According to hybrid DFT (HSE06), orthorhombic RuWO$_{5}$ in Pmma has a D(E) averaged from about 0.4 eV below to about 0.4 eV above E$_{F}$ of 0.127 states/eV per atom. At the DFT-PBEsol level, Hf2Au2In in P42/mnm shows a D(E) averaged from about 0.4 eV below to about 0.4 eV above E$_{F}$ of 0.545 states/eV per atom. At the DFT (r2SCAN) level, tetragonal Ta$_{2}$AlRh$_{5}$ in P4/mmm (distant dopant pair) shows a D(E) averaged from about 0.4 eV below to about 0.4 eV above E$_{F}$ of 0.331 states/eV per atom and an energy change ΔE on forming the pair from isolated defects of 0.794 eV. At the SOGGA11 level, tetragonal Hf$_{3}$Zr$_{2}$CN$_{4}$ in I4mm shows a D(E) averaged from about 0.4 eV below to about 0.4 eV above E$_{F}$ of 0.268 states/eV per atom. According to r2SCAN+D3(BJ), the neutral Ti vacancy (V$_{\mathrm{Ti}}$) (site 3 of 3) in trigonal Ti$_{2}$S$_{3}$ in P-31c (periodic cell with 40 atoms) has a D(E) averaged from about 0.4 eV below to about 0.4 eV above E$_{F}$ of 0.535 states/eV per atom. According to SG4, monoclinic Sr$_{2}$Ni$_{6}$Sn in C2/m has a D(E) averaged from about 0.4 eV below to about 0.4 eV above E$_{F}$ of 1.133 states/eV per atom. At the DFT (r2SCAN) level, Pt replacing Mo (Pt$_{\mathrm{Mo}}$) in orthorhombic TiMoSi in Pnma (1 in every 8 substituted) shows a D(E) averaged from about 0.4 eV below to about 0.4 eV above E$_{F}$ of 0.552 states/eV per atom. At the DFT (LDA) level, a neutral Ge vacancy (site 5 of 5) in SnGe5 in P-3m1 (36-atom cell) shows a D(E) averaged from about 0.4 eV below to about 0.4 eV above E$_{F}$ of 0.207 states/eV per atom. According to optB88-vdW, trigonal TiTa$_{2}$WN$_{4}$ in P3m1 has a D(E) averaged from about 0.4 eV below to about 0.4 eV above E$_{F}$ of 0.257 states/eV per atom. According to DFT (r2SCAN), a neutral Ca vacancy in CaNiSb2 in P4/nmm (32-atom cell) has a D(E) averaged from about 0.4 eV below to about 0.4 eV above E$_{F}$ of 0.543 states/eV per atom. At the DFT (r2SCAN) level, P replacing S (P$_{\mathrm{S}}$) (4-fold site) in hexagonal CuS (x_P = 5.56%) shows a D(E) averaged from about 0.4 eV below to about 0.4 eV above E$_{F}$ of 0.318 states/eV per atom. According to DFT-PBEsol, orthorhombic Mo$_{3}$Co$_{5}$ in Cmmm has a D(E) averaged from about 0.4 eV below to about 0.4 eV above E$_{F}$ of 1.041 states/eV per atom, a modulus of rigidity (Hill average) of 125.5 GPa, a polycrystalline Young's modulus (Hill) of 328.3 GPa, a largest normal-mode wavenumber at the simulation cell's Brillouin-zone center of 272.9 cm⁻¹, a Poisson's ratio (Voigt–Reuss–Hill average) of 0.307 and a polycrystalline P-wave velocity of 6.656 km/s. According to TM, Zr2FePt9 in P4/mmm (remark: not the ground state) has a D(E) averaged from about 0.4 eV below to about 0.4 eV above E$_{F}$ of 0.568 states/eV per atom, a spin polarization P close to the Fermi level of -24.66 % and a largest atomic spin magnetic moment of 3.440 μ_B. According to AM05, BaSnZnSb2 in Cc has a D(E) averaged from about 0.4 eV below to about 0.4 eV above E$_{F}$ of 0.139 states/eV per atom. At the BEEF-vdW level, Sb replacing Ge (Sb$_{\mathrm{Ge}}$) (site 1 of 3) in monoclinic Ge$_{5}$Te$_{6}$ in C2/m (1 in every 15 substituted) shows a D(E) averaged from about 0.4 eV below to about 0.4 eV above E$_{F}$ of 0.508 states/eV per atom. According to DFT-PBEsol, Re replacing Mn (Re$_{\mathrm{Mn}}$) in tetragonal LaMn$_{2}$GeSi in I4mm (1 in every 10 substituted) has a D(E) averaged from about 0.4 eV below to about 0.4 eV above E$_{F}$ of 0.675 states/eV per atom, a spin polarization P close to the Fermi level of -15.77 %, a net μ$_{spin}$ per cell of 16.92 μ_B and a largest atomic spin magnetic moment of 2.062 μ_B. According to HSE06+D3(BJ), triclinic SnPt$_{3}$S$_{5}$Te$_{3}$ in P1 has a D(E) averaged from about 0.4 eV below to about 0.4 eV above E$_{F}$ of 0.100 states/eV per atom. At the hybrid DFT (HSE06) level, a neutral Al-on-Fe antisite defect (Al$_{\mathrm{Fe}}$) in tetragonal LuFe$_{4}$Al$_{8}$ in I4/mmm (periodic cell with 26 atoms) shows a D(E) averaged from about 0.4 eV below to about 0.4 eV above E$_{F}$ of 0.299 states/eV per atom, a spin polarization P close to the Fermi level of -26.84 %, a net μ$_{spin}$ per cell of 14.73 μ_B and a largest atomic spin magnetic moment of 2.615 μ_B. According to DFT (r2SCAN), Nb substituting for Ti (site 4 of 8) in Ti8Al2C3N3 in P3m1 (4.17% Nb) has a D(E) averaged from about 0.4 eV below to about 0.4 eV above E$_{F}$ of 0.386 states/eV per atom. According to MS-B86bl, Si replacing Al (Si$_{\mathrm{Al}}$) in tetragonal NbPd$_{2}$Al in P4/mmm (1 in every 8 substituted) (remark: doubtful: the average over energy may be far from the value at the Fermi level itself, and can even change the other way) has a D(E) averaged from about 0.4 eV below to about 0.4 eV above E$_{F}$ of 0.605 states/eV per atom. According to DFT-PBEsol, cubic ScCo$_{2}$Sn in Fm-3m has a D(E) averaged from about 0.4 eV below to about 0.4 eV above E$_{F}$ of 0.550 states/eV per atom, a spin polarization P close to the Fermi level of 31.34 % and a largest atomic spin magnetic moment of 0.620 μ_B. As measured, it has an ordered moment of 0.55 μB (for Co, magnetization at 5 K). According to DFT-PBEsol, monoclinic Zr$_{4}$Ti$_{4}$CuAg$_{3}$ in Cm has a D(E) averaged from about 0.4 eV below to about 0.4 eV above E$_{F}$ of 0.855 states/eV per atom and an enthalpy of mixing ΔH$_{mix}$ from the I4mm end members ZrTiAg and ZrTiCu of 13.32 meV per atom. According to DFT (r2SCAN), Ca substituting for Ba in Ba2Ag3GaAl4 in C222 (1 in 6) has a D(E) averaged from about 0.4 eV below to about 0.4 eV above E$_{F}$ of 0.494 states/eV per atom. At the rev-vdW-DF2 level, hexagonal MgYPt$_{2}$P$_{2}$ in P6$_{3}$/mmc shows a D(E) averaged from about 0.4 eV below to about 0.4 eV above E$_{F}$ of 0.361 states/eV per atom.